| Formula | Symmetry | System | Method | Remark | Result | lab value |
|---|---|---|---|---|---|---|
| FeO$_6$Sc$_2$Sr$_2$ | P1, triclinic | - | PBE+U | - | magnetic moment 0.00 Bohr magnetons per atom | - |
| MnTe | P6$_3$/mmc, hexagonal | at 6 GPa | GGA-PBE | doubtful | electronic density of states near the Fermi level (within about 0.2 eV) 0.534 states/eV per atom | - |
| BiSbTe$_3$ | R3m, rhombohedral | - | LDA | - | formation energy from the elements 0.00 eV atom⁻¹ | - |
| MgAg | R-3m | -3% biaxial strain in the (0001) plane | r2SCAN+D4 | - | electronic density of states near the Fermi level (within about 0.2 eV) 0.300 states/eV per atom; Fermi-surface average of v$_F$ 11.20 10⁵ m/s; strain energy per atom 16.93 meV atom⁻¹; mean in-plane normal stress in the tension-positive convention -5.029 GPa | - |
| SSe$_3$SnTi | - | two-dimensional crystal, uniaxially strained by +3% along a shortest lattice vector, transverse dimensions unchanged | LDA | - | calculated VBM–CBM gap 0.00 eV | - |
| wurtzite SZn | - | - | GGA-PBEsol | - | cell volume per atom 19.3 Å³ per atom | volume = 19.81 Å³/atom (diffraction) |
| Ba$_4$O$_{15}$SrZr$_5$ | Cmmm, orthorhombic | biaxial ε$_∥$ = +1.5%, (001) plane | GGA-PBE | - | strain energy per atom 6.630 meV atom⁻¹; mean in-plane normal stress in the tension-positive convention 4.581 GPa | - |
| Bi$_2$FeO$_6$Ti | C2/m, monoclinic | - | PET-OMat-S (machine-learned potential) | - | Voigt–Reuss–Hill shear modulus 48.84 GPa; Young's modulus (Voigt–Reuss–Hill average) 99.06 GPa | - |
| ordered Sn$_{0.5}$Ge$_{0.5}$O$_2$ | Cmmm, orthorhombic | - | GGA-PBEsol | - | electron effective mass m* 0.16 mₑ | - |
| ordered Mo$_{0.5}$W$_{0.5}$O$_3$ | Amm2, orthorhombic | +1.6% biaxial strain parallel to (001), zero out-of-plane strain | GGA-PBE | doubtful | orientationally averaged effective hole mass (harmonic average) 1.714 mₑ | - |
| S$_2$Se$_2$SnTi | - | two-dimensional crystal | HSE | doubtful: this k-mesh is coarse for a metal | work function φ 6.00 eV | - |
| Ge2SbAlTe5 | P3m1 | - | rVV10 | doubtful: the gap is so narrow that the bands may be crossed or inverted | calculated VBM–CBM gap 0.02 eV | - |
| H$_3$MnNa | Pm$\bar{3}$m, cubic | - | GGA-PBEsol | not the ground state | largest on-site spin moment 3.764 μB | - |
| CHf$_5$N$_5$Zr | Cm, monoclinic | - | GGA-PBEsol | - | formation energy from the elements -1.77 eV atom⁻¹ | - |
| PbSi | I-4m2 | - | GGA-PBE | - | cell volume per atom 24.7 Å³ per atom | - |
| BaCd$_2$Cr$_6$O$_{12}$ | P$\bar{6}$, hexagonal | - | PBE+U | - | magnetic moment 0.86 Bohr magnetons per atom | - |
| AgCd | Pm-3m | - | PET-OMAD-S (machine-learned potential) | - | cell volume per atom 18.1 Å³ per atom | volume = 18.46 Å³/atom (diffraction) |
| FeNiO$_2$ | R$\bar{3}$m, rhombohedral | - | LDA | - | magnetic moment 1.41 Bohr magnetons per atom | - |
| β-N$_4$Sn$_3$ | - | - | GGA-PBE | doubtful: it includes the strain energy of another functional's geometry | formation energy from the elements 0.35 eV atom⁻¹ | - |
| Hf$_2$N$_5$Ti$_2$Zr | Imm2, orthorhombic | - | GGA-PBEsol | - | formation energy from the elements -1.94 eV atom⁻¹ | - |
| BNi$_{15}$Ti$_5$ | P4/mmm, tetragonal | - | GGA-PBE | - | calculated E$_{CBM}$ − E$_{VBM}$ over the mesh k-points only (may exceed the true E$_g$, taken as 0 if below 0.1 eV) 0.00 eV | - |
| Hf$_2$N$_3$Zr$_2$ | R3m, rhombohedral | - | AM05 | doubtful: it includes the strain energy of another functional's geometry | formation energy from the elements -1.75 eV atom⁻¹ | - |
| HfNi5 | F-43m | +1.5% uniaxial strain along [110] | GGA-PBE | - | electronic density of states near the Fermi level (within about 0.2 eV) 1.141 states/eV per atom; strain energy per atom 1.955 meV atom⁻¹; uniaxial stress (tension positive) 3.353 GPa | - |
| PbO2 | P42/mnm | - | GGA-PBEsol | - | calculated direct gap E$_g$,dir 1.145 eV | - |